Computed values

When the neutral V_Au defect in Fe2Pd5Au in No. 55 (32-atom host supercell) is calculated with r2SCAN, the near-Fermi-level density of states (DOS, window half-width ≈ 0.4 eV) is 0.695 states/eV per atom, the near-E_F spin polarization is -56.32 %, the total magnetization of the cell is 34.07 Bohr magnetons and the largest atomic spin magnetic moment is 3.604 Bohr magnetons. We ran HSE06 on the Sc2Pt4AlGe(010) surface in No. 38 (3.5-Å-thick slab) and found that its work function Φ is 3.16 eV. We ran PBEsol on the CaPtGa(11-20) surface in No. 187 (6.4-Å-thick slab) and found that its work function Φ is 3.65 eV. When φ-AgIn2 in No. 140 is calculated with PBEsol, the volume is 21.8 A^3/atom. Experimentally, it has a volume of 22.17 Å³/atom (diffraction). We ran HISS+SOC on the (110) surface of Cs2RbScF6 in Fm-3m (6.6 Å film) and found that its calculated energy band gap is 7.95 eV. When a sheet of PdSeO3 is calculated with r²SCAN+rVV10, the electron affinity (EA) is 4.38 eV. When the neutral Fe_Ir defect in FeIr4Co3 in No. 139 (32-atom host supercell) is calculated with HSE06, the largest atomic spin magnetic moment is 3.535 Bohr magnetons. When the CsCuAs(010) surface in No. 12 (4.1-Å-thick slab) is calculated with r2SCAN, the specific surface energy is 0.61 J/m^2. When the tetragonal BaMoO4(001) surface (12.6-Å-thick slab) is calculated with r²SCAN+rVV10, the specific surface energy is 0.56 J/m^2. We ran HISS on the neutral V_Mg defect in MgRhPdGa in No. 216 (32-atom host supercell) and found that its near-Fermi-level density of states (DOS, window half-width ≈ 0.4 eV) is 0.202 states/eV per atom. When the Y4PdZn2Al(10-10) surface in No. 166 (4.3-Å-thick slab) is calculated with HSE06, the work function Φ is 3.13 eV. We ran r²SCAN+rVV10 on the neutral O_i defect in LaGeI in No. 164 (24-atom host supercell) and found that its near-Fermi-level density of states (DOS, window half-width ≈ 0.4 eV) is 0.231 states/eV per atom. When Cs2MgCrH6 in No. 164 is calculated with PBEsol, the volume is 16.9 A^3/atom. When La2Y3SbO8I2 in I4mm is calculated with r2SCAN, the electron effective mass is 0.83 m0. We ran PBEsol+D3(BJ) on a 2D form of ordered GaTe0.5Se0.5 in No. 156 (2-layer) and found that its cleavage energy is 0.52 J/m^2. When AgHg2InSe4 in No. 40 is calculated with r2SCAN, the volume is 28.9 A^3/atom.